Simulation summary

crystal	symmetry	system	experiment	method	remark	result
tetragonal MgTl2SiTe4 (100) surface	I-42m	12.5 Å film	-	GGA-PBEsol	-	VBM depth below vacuum 5.3 eV
Nb4W5Mo	P4/mmm	-	-	r²SCAN	-	lattice parameter along the a axis 3.208 Å; unit cell dimension c 16.11 Å
orthorhombic barium manganese fluoride (BaMnF4)	Cmc21	(010) slab, 7.5 Å film	-	GGA-PBEsol	not the ground state	net magnetic moment μ 0.8 μB/atom
PtPdTe3Se	-	sheet	-	rVV10	-	N(E) within ~0.4 eV of EF 0.511 states/eV per atom
tetragonal gadolinium oxytelluride (Gd2O2Te)	I4/mmm	(101) slab, 11.2 Å film	-	HSE	-	calculated bandgap 1.8 eV
Co3NiCu2	P-6m2	(11-20) surface, 3.7 Å film	-	HSE	doubtful: the cells may be in different spin or electronic states, so their differences needn't come from the stated change	N(E) within ~0.2 eV of EF 0.192 states/eV per atom; spin polarization near the Fermi level 14.79 %
monoclinic Ga7P6As	Cm	S incorporated on the P sublattice (S_P) (site 4 of 6), 1 in 12	-	PET-MAD-S 1.6+D3(BJ) (machine-learned potential)	-	substitution energy E_sub -0.2 eV
Nb2MoSe6	C2/m	sheet, 2 layers	-	HSE06+D3(BJ)	-	N(E) within ~0.2 eV of EF 0.196 states/eV per atom
trigonal La2RhPtP2	P3m1	neutral Rh antisite on the P site (Rh_P) (next to 3 Rh), 54-atom cell, from the pure elements	-	GGA-PBEsol	doubtful	formation energy 3.0 eV
monoclinic Y3Cu4Si2	C2/m	-	-	MS1	doubtful: it includes the strain energy of another functional's geometry	ΔEf -0.5 eV atom⁻¹
Sn5Ge2Si5	Pm	Al substituting for Si (site 4 of 5), 10% Al	-	r²SCAN	-	N(E) within ~0.4 eV of EF 0.148 states/eV per atom
tetragonal La5SnTe4	I4/m	-	-	LDA	doubtful: it includes the strain energy of another functional's geometry	ΔEf -1.5 eV atom⁻¹
orthorhombic Ca3Mg2In3 (010) surface	Immm	9.8 Å film	-	HSE	doubtful: it includes the strain energy of another functional's geometry	specific surface energy 0.6 J/m^2
tetragonal Ti2RhSi2	P4/mbm	-	-	MACE-MPA-0 (machine-learned potential)	-	isotropic shear modulus μ (Hill approximation) 82.28 GPa; modulus of elasticity (Hill average) 209.6 GPa; single-crystal elastic constant C11 252.3 GPa; single-crystal elastic constant C12 101.0 GPa; single-crystal elastic constant C13 118.9 GPa; single-crystal elastic constant C33 209.1 GPa
rhombohedral BaSrSe2O8	R-3	N incorporated on the O sublattice (N_O) (3-fold site), 1 in 32	-	GGA-PBEsol	doubtful	calculated largest energy gap near the Fermi level 2.119 eV
rhombohedral Ge3C (11-20) surface	R-3m	3.6 Å film	-	LDA	-	VBM depth below vacuum 4.4 eV
tetragonal Sr8Ag (100) surface	I4/mmm	6.8 Å film	-	HSE	-	WF 2.7 eV
hexagonal Au2Sb (11-20) surface	P63/mmc	10.4 Å film	-	r2SCAN+SOC	doubtful: it includes the strain energy of another functional's geometry	specific surface energy 0.8 J/m^2
tetragonal Mg5ZnO6 (110) surface	P-4m2	7.9 Å film	-	HLE16	-	calculated bandgap 3.8 eV
rock-salt lutetium monoselenide	-	-	a = 5.576 Å (diffraction)	r²SCAN	-	lattice parameter along the a axis 5.606 Å; density 9.576 g/cc; mean nearest-neighbour (NN) spacing 2.803 Å; average nearest-neighbor distance around Se (CN = 6) 2.803 Å
monoclinic PtPd3Se8	C2/m	neutral Pd vacancy (V_Pd) (site 2 of 2), 36-atom cell, from the pure elements	-	SevenNet-l3i5 (machine-learned potential)	doubtful: it includes the strain energy of another functional's geometry	formation energy 1.4 eV
tetragonal LaNiRhSn2 (100) surface	P4/nmm	8.8 Å film	-	r2SCAN+rVV10	-	WF 4.1 eV
hexagonal GOS (11-20) surface	P-3m1	3.8 Å film	-	HSE	-	maximum spin magnetic moment on a single atom 6.883 μB
L12 Fe3Ge	-	-	ordered moment 2.2 μB (for Fe, by magnetisation measurements)	LDA	-	N(E) within ~0.4 eV of EF 1.030 states/eV per atom; spin polarization near the Fermi level -55.78 %; maximum spin magnetic moment on a single atom 2.045 μB
Ga6P5Sb	Cm	-	-	HSE	-	average volume per atom 22 Å³/atom
triclinic Na4In4AsP3	P1	-	-	r2SCAN+D3(BJ)	doubtful: it includes the strain energy of another functional's geometry	ΔEf -0.5 eV atom⁻¹
Hf3S3Se2Te	-	sheet	-	GGA-PBEsol	-	conduction band minimum below the vacuum level 4.9 eV
TiMoCN	P63mc	-	-	GGA-PBEsol	-	N(E) within ~0.4 eV of EF 0.617 states/eV per atom; spin polarization near the Fermi level 4.31 %; maximum spin magnetic moment on a single atom 0.362 μB
monoclinic Y2FeC2 (001) surface	C2/m	16.9 Å film	-	HSE12s	doubtful: it includes the strain energy of another functional's geometry	specific surface energy 1.9 J/m^2
Ta6Nb	R-3	neutral Nb vacancy, 35-atom cell, Ta-rich	-	PET-OMAD-S (machine-learned potential)	-	formation energy 3.0 eV
NaAcTe2	-	(11-20)-oriented film, about 9 Å thick ({110} on the underlying cubic axes), with La for the outermost Ac	-	HSE	-	conduction band minimum below the vacuum level 2.8 eV
orthorhombic Mn5Co6Si	Immm	-	-	r²SCAN	-	lattice parameter along the a axis 3.989 Å; b 5.658 Å; unit cell dimension c 11.98 Å